Calculated properties

PET-MAD-S 1.6 (machine-learned potential) run on BaSrMgPd (R3m, No. 160), neutral H_i, 28-atom cell, μ_i = μ_i(pure element) finished: energy of formation = -0.57 eV
r2SCAN run on IrNi4, (100) surface slab, around 8 Å thick, {310} surface in the parent cubic setting, substitutional Pt on the outermost Ni sites finished: density of states N(E) averaged over approximately E_F ± 0.2 eV = 1.064 states/eV per atom, spin polarisation of the electronic states near the Fermi level = -52.72 %, maximum local spin moment = 0.899 μ_B
r2SCAN+SOC run on HfZrTi3N5 (I4mm, No. 107), neutral V_Ti (site 1 of 3), 50-atom cell, μ_i = μ_i(pure element) (remark: doubtful: it includes the strain energy of another functional's geometry) finished: energy of formation = 2.04 eV
PET-OMAD-S (machine-learned potential) run on ordered SiSe0.5S0.5 (P1, No. 1) (remark: doubtful: it includes the strain energy of another functional's geometry) finished: heat of formation = -0.37 eV per atom
HSE06 run on V2Al3, (100) film, about 9 Å thick ({310} on the underlying cubic axes), with In for the outermost Al finished: density of states N(E) averaged over approximately E_F ± 0.2 eV = 0.566 states/eV per atom
PBEsol+DMFT run on TiPdPb (F-43m, No. 216), neutral Ti_Pd, simulation box of 24 atoms finished: largest local d moment surviving at long times in the paramagnet = 0.557 μ_B, largest equal-time local magnetic moment of any d shell = 1.692 μ_B
r2SCAN+D4+SOC run on Ba2BiI (R-3m, No. 166) (remark: doubtful: it includes the strain energy of another functional's geometry) finished: heat of formation = -1.66 eV per atom
HSE06 run on Ta4MoCr (P4/mmm), (110) surface, 4.5 Å film (remark: doubtful: it includes the strain energy of another functional's geometry) finished: γ_surf = 2.84 J m⁻²
HSEsol run on ordered Cd0.25Zn0.75O (I-42m, No. 121), (100)-oriented surface, thickness t = 4.7 Å finished: calculated direct gap E_g,dir = 1.140 eV [experiment: Cd0.25Zn0.75O (alloy, P63mc): band gap 2.46 eV (film, near-band-edge luminescence)]
HSE06 run on seligmannite (CuPbAsS3), neutral H_i, simulation box of 24 atoms (remark: doubtful: a hybrid seldom loses a moment, so this one has probably kept a false state from its start) finished: calculated widest gap in the density of states around E_F = 0.690 eV, calculated energy gap between occupied and unoccupied states = 0.000 eV, total magnetization of the cell = 0.000 μ_B, maximum local spin moment = 0.000 μ_B [experiment: undoped CuPbAsS3 (Pmn21): band gap 1.33 eV (295 K)]
PBEsol run on Ba2MgH6 (Fm-3m), (111) surface, 4.6 Å film finished: ionization potential = 3.89 eV
TASK run on BaBi2O4 (R-3m, No. 166), 2D form, 1-layer slab finished: hole conductivity effective mass (directional harmonic mean) = 0.877 m_0
HSE06 run on Ca4InSb (P4/mmm, No. 123) finished: calculated energy gap = 0.00 eV
r2SCAN run on TiSe2, (001) film, about 8 Å thick finished: workfunction = 5.55 eV
HSE06 run on Sc2Zr2SeS5 (Pm, No. 6) finished: calculated energy gap = 0.00 eV
MACE-MPA-0 (machine-learned potential) run on RbHgTlCl6 (P312, No. 149), neutral Tl_i, 27-atom cell, μ_i = μ_i(pure element) finished: energy of formation = -1.19 eV